Simulation summary

Fe$_{3}$CrAs$_{4}$ in Pm, monoclinic | r²SCAN | B$_{0}$ 74 GPa
BiSbTeSe$_{2}$ in R3m, rhombohedral | HSE | calculated minimum direct band gap 0.39 eV | calculated E$_{g}$^SOC 0.13 eV; vs measured: BiSbTeSe2 (tetradymite solid solution, R-3m): band gap = 0.3 eV (77 K, scanning tunneling spectroscopy)
AlZr$_{2}$N MAX phase | r²SCAN | mean atomic volume 16.4 Å3/atom
Ga$_{3}$Dy in R$\bar{3}$m, rhombohedral | r²SCAN | enthalpy of formation -0.58 eV per atom
Mg$_{5}$CaP$_{4}$ in P$\bar{3}$m1, trigonal | HSE | enthalpy of formation -0.91 eV per atom
BiPd$_{2}$Te(11$\bar{2}$2) slab in P$\bar{6}$m2, hexagonal | RPBE | work function φ 4.22 eV
TaBa$_{2}$O$_{4}$(001) slab in I4/mmm, tetragonal | r²SCAN | work function φ 2.63 eV
AlTa$_{3}$B$_{8}$ in P6/mmm, hexagonal | r²SCAN | net spin moment 0.00 μB per atom
gadolinium vanadate in I4$_{1}$/a, tetragonal | r²SCAN | calculated energy gap 3.26 eV
B2 AlSc(211) slab | r2SCAN+rVV10 | surface energy γ 1.66 J m⁻²
rubidium lead bromide(102) slab in Pnma, orthorhombic | r2SCAN+rVV10 | surface energy γ 0.22 J m⁻²
Gd3YO6 in R-3 | r²SCAN | net spin moment 0.00 μB per atom
PZO in I4/m, tetragonal | HSEsol | mean atomic volume 16.9 Å3/atom; vs measured: PbZrO3 (Pbam): volume = 14.27 Å³/atom (100 K, diffraction)
Sc$_{3}$SbTe$_{2}$(010) slab in Cmcm, orthorhombic | r2SCAN+rVV10 | surface energy γ 0.92 J m⁻²
HfTa2GeC2 in P63/mmc, (10-10) surface | r²SCAN | work function φ 3.72 eV
S12A7 in I$\bar{4}$, tetragonal, $\mathrm{Zn_{Al}}$ center | the study of a defect in DD-RSH-CAM (in r2SCAN's lattice) | donor ionisation energy E$_{C}$ − E$_{D}$ calculated with DD-RSH-CAM 3.88 eV | acceptor charge transition level (CTL) of the defect above E$_{V}$ in DD-RSH-CAM 2.94 eV | depth of the deepest CTL from the closest band edge (DD-RSH-CAM functional) 2.14 eV